With r2SCAN meta-GGA, we obtain for AgCrWS4 (P2/m) a net magnetization of 0.21 μB per atom. Calculations on CoSO4 (Cmcm) (at 3 GPa) with r2SCAN meta-GGA yield a net magnetization of 0.50 μB per atom. With DFT (PBE), we obtain for Hf10V3Ge (#194) a net magnetization of 0.07 μB per atom. With DFT (PBEsol), we obtain for Mn2NiPdSb2 (#160) a net magnetization of 1.34 μB per atom. With DFT (PBEsol), we obtain for Fe6Ga2C (#123) (-1.2% biaxial strain in the (100) plane) a net magnetization of 1.12 μB per atom. With LDA (VWN), we obtain for Sc2FeAl3 (R-3m) (on the lattice of Lu2FeAl3) a net magnetization of 0.27 μB per atom. With HSE06 hybrid DFT, we obtain for ZnMnTe2 (Cm) a net magnetization of 0.00 μB per atom. Calculations on V2PtNiSi2 (#160) with SCAN yield a net magnetization of 0.33 μB per atom. Calculations on Li3CaMnAs3 (R-3) with r2SCAN meta-GGA yield a net magnetization of 0.00 μB per atom. Calculations on Sr2FeNbO6 (P4/mmm) (on the lattice of Sr2AlNbO6) with DFT (PBE) yield a net magnetization of 0.31 μB per atom. With PW91, we obtain for HfNi5 (F-43m) (at 10 GPa) a net magnetization of 0.08 μB per atom. With DFT (PBEsol), we obtain for MnNiS2 (R-3m) (remark: doubtful) a net magnetization of 0.76 μB per atom. Calculations on 2H-vanadium ditelluride with rev-vdW-DF2 yield a net magnetization of 0.29 μB per atom. Calculations on LaCrGe3 (#194) (-3% biaxial strain in the (0001) plane, other dimensions held) with r2SCAN+rVV10 yield a net magnetization of 0.36 μB per atom. As measured, unstrained LaCrGe3 (hexagonal, P63/mmc) has a saturation moment per atom of 0.25 μB. With DFT (PBEsol), we obtain for Mn2CoNiSb2 (#160) (at 3 GPa) a net magnetization of 1.17 μB per atom. With r2SCAN meta-GGA, we obtain for CaYCo4O7 (#5) a net magnetization of 0.00 μB per atom.